First-principles data

MgIrRhAl [F-43m] (+3% biaxial strain in the (001) plane) was studied in r2SCAN, where its crystal density equals 9.986 g/cm³, its avg. NN distance r_NN equals 2.656 angstrom, its d_min(Rh–first shell) equals 2.656 angstrom, its longest Rh bond length in the first coordination shell equals 2.656 angstrom and its ε_zz (z normal to the (001) plane) equals -1.903 %.
Within PET-OMat-S (machine-learned potential), tetragonal Pd2AuGa [#131] is found to have a ΔH_f of -0.42 eV per atom.
alpha-Zn3P2 [P42/nmc] (+1.2% uniaxial strain along [001]) was studied in r2SCAN, where its V/N equals 18.3 Å³ per atom. When unstrained Zn3P2 (P42/nmc) is measured, the volume is 18.59 Å³/atom (diffraction).
Within SCAN0, tetragonal Al2GeSe [#122] (under 4 GPa) is found to have a calculated minimum vertical band gap of 2.729 eV.
Within r2SCAN+rVV10, tetragonal Y2NiO4 [#139] (in the unit cell of La2NiO4) is found to have a highest spin moment of any atom of 1.561 μB.
Within rev-vdW-DF2, tetragonal Li2BeSnSe4 [#82] (under 1 GPa) is found to have an electron effective mass of 0.30 m_e.
Within optPBE-vdW, rhombohedral Hf2TaMn3 [#166] is found to have a magnetic moment per atom of 0.35 Bohr magnetons per atom.
B4NPAs2 [P-4m2] was studied in PBEsol, where its ΔH_f equals -0.04 eV per atom.
Within r2SCAN, Co3Ga2Ge2 [R-3m] is found to have a ΔH_f of -0.14 eV per atom.
orthorhombic Ti3MoGa2 [#65] was studied in HSE06 (remark: without LO-TO splitting), where its top zone-centre optical mode equals 324 1/cm.
Within r2SCAN, orthorhombic Ba2Lu2O5 [#46] (ε_biax = +0.75% in the (100) plane) is found to have an a of 16.47 angstrom, a lattice constant b of 6.371 angstrom, a c lattice constant of 6.187 angstrom, a crystal density of 7.211 g/cm³, an avg. NN distance r_NN of 2.260 angstrom and a d_min(Ba–first shell) of 2.660 angstrom.
monoclinic Zr2Pt2S3Se5 [#6] was studied in r2SCAN+rVV10, where its V/N equals 22.5 Å³ per atom.
Within WC, hexagonal NbPtPb [#189] is found to have a DOS within ~0.2 eV of E_F of 1.043 states/eV per atom.
Within rVV10, fcc Ar [Fm-3m] (at 6 GPa) is found to have an electron effective mass of 0.45 m_e. Experiment gives Ar (solid, Fm-3m) at ambient pressure an electron mass of 0.45 m_e (from Wannier series of CH3I impurity, impurity exciton spectra).
orthorhombic Hf5In3 [#65] was studied in r2SCAN, where its crystal density equals 11.87 g/cm³, its avg. NN distance r_NN equals 3.076 angstrom, its a equals 8.721 angstrom, its lattice constant b equals 9.003 angstrom, its c lattice constant equals 4.407 angstrom and its Hf-site bond length averaged over the 12 nearest neighbours equals 3.124 angstrom.
hexagonal MoGe2 [#180] was studied in MS1, where its V/N equals 14.9 Å³ per atom. Measurements on MoGe2 (Pnma) find a volume of 15.65 Å³/atom (diffraction).
tetragonal SrLaCu2Ge12 [#139] (ε_biax = -1% in the (100) plane) was studied in PET-OMat-S (machine-learned potential), where its V/N equals 20.9 Å³ per atom.
Pb2BO3Br [P321] was studied in PBEsol, where its V/N equals 20.3 Å³ per atom.
Within PBEsol, Sc2PSe [Pmmn] is found to have a θ_D from the mean sound velocity of 468.2 K.
tetragonal KGaSnS4 [#82] was studied in r2SCAN, where its electron effective mass equals 0.50 m_e.
Within HSE06, tetragonal RbNa2MnO4 [#82] is found to have a ΔH_f of -1.51 eV per atom.
LiS [P63/mmc] (+1.5% biaxial strain in the (0001) plane) was studied in HSE06, where its ε_zz (z normal to the (0001) plane) equals -0.132 %.
Within r2SCAN, Mg2Al3GaTe8 [C2] is found to have an electron effective mass of 0.45 m_e.
Within r2SCAN, rhombohedral Al7Sb5As2 [#160] (under 3 GPa) is found to have a V/N of 26.4 Å³ per atom.